Calculated properties

| crystal | symmetry | theory | volume [Å³/atom] | experiment |
|---|---|---|---|---|
| Fe-Co-Ga compound Fe$_2$CoGa | P4/mmm, #123 | r2SCAN | 12 | Fe2CoGa (Fm-3m): volume 11.99 Å³/atom (diffraction) |